First-principles data

Task: estimate the DFT (PBEsol) result for orthorhombic Cd3F2Br2Cl2 in Fmmm (remark: doubtful: the cell and its end members may not have kept one structure).
Answer: energy of mixing from Cd3F2Br4 and Cd3F2Cl4 in the I4/mmm structure -0.705 meV/atom

Task: estimate the DFT (PBEsol) result for the (110) facet of orthorhombic BaGe5 in Imma (6.3 Å thick).
Answer: density of states within about 0.2 eV of the Fermi level 0.267 states/eV per atom

Task: estimate the PBE+D3(BJ) result for HfZrSe4 in C2/m.
Answer: lattice constant a 13.71 Å, lattice constant b 3.729 Å, lattice constant c 6.447 Å, density 6.685 g/cm³, mean distance to the nearest neighbour 2.671 Å and β of the conventional cell 118.0 °

Q: What does DFT (LDA) give for a 2D sheet of monoclinic ordered Mg0.5Cd0.5Cl2 in C2/m (2-layer)?
A: The computed smallest direct gap is 3.820 eV.

In experiments on GeS0.25Se0.75 (alloy, Pnma), the band gap is 1.27 eV (nanostructure, diffuse reflectance).
Task: estimate the r2SCAN+rVV10 result for Ge4SSe3 in Pm.
Answer: computed band gap 1.14 eV

Q: What does DFT (PBEsol) give for the point defect Co_Au in face-centered cubic gold (x_Co = 3.7%)?
A: The lattice constant a is 4.065 Å, the mean distance from the doped site to its 12 nearest neighbours is 2.830 Å and the change in volume per atom is -1.224 %.

Q: What does DFT (PBEsol) give for tetragonal ordered HfSn0.25Ge0.25Si0.5O4 in P-4m2?
A: The density is 7.287 g/cm³, the mean distance to the nearest neighbour is 1.797 Å, the lattice constant a is 6.665 Å, the lattice constant c is 6.246 Å, the mean distance from Sn to its 4 nearest neighbours is 1.909 Å and the mean distance from Ge to its 4 nearest neighbours is 1.746 Å.

In experiments on FeTaO4 (P42/mnm), the ordered moment is 2.96 μB (for Fe, 77 K).
Q: What does DFT (r2SCAN) give for monoclinic iron(III) tantalate in P21/c (remark: not the ground state)?
A: The largest spin moment on one atom is 4.161 μB.

In the lab, HfSiO4 (I41/amd) shows a = 6.573, c = 5.964 Å (hafnon) and a density of 6.97 g/cm³ (zircon type (hafnon), synthetic).
Task: estimate the DFT (LDA) result for hafnon (hafnium silicate).
Answer: lattice constant a 6.524 Å, lattice constant c 5.922 Å, density 7.130 g/cm³, mean distance to the nearest neighbour 1.698 Å and shortest distance between two atoms 1.619 Å

Q: What does PET-OMat-S (machine-learned potential) give for the (110) surface of Mg2Si in Fm-3m (11.2 Å film)?
A: The surface energy is 0.79 J/m².

Q: What does DFT (PBEsol) give for a (11-20)-oriented film of calcium magnesium silicide (film thickness ~9 Å, plane indexed on the ordered lattice, Cd replacing the outermost Mg atoms)?
A: The mean distance to the nearest neighbour is 2.798 Å, the height between the outermost atoms is 7.630 Å and the distance from a replaced site to the nearest atom of the rest of the film is 2.679 Å.

Q: What does DFT (PBE) give for the (001) facet of orthorhombic zinc monoarsenide in Pbca (7.6 Å thick)?
A: The surface energy is 0.37 J/m².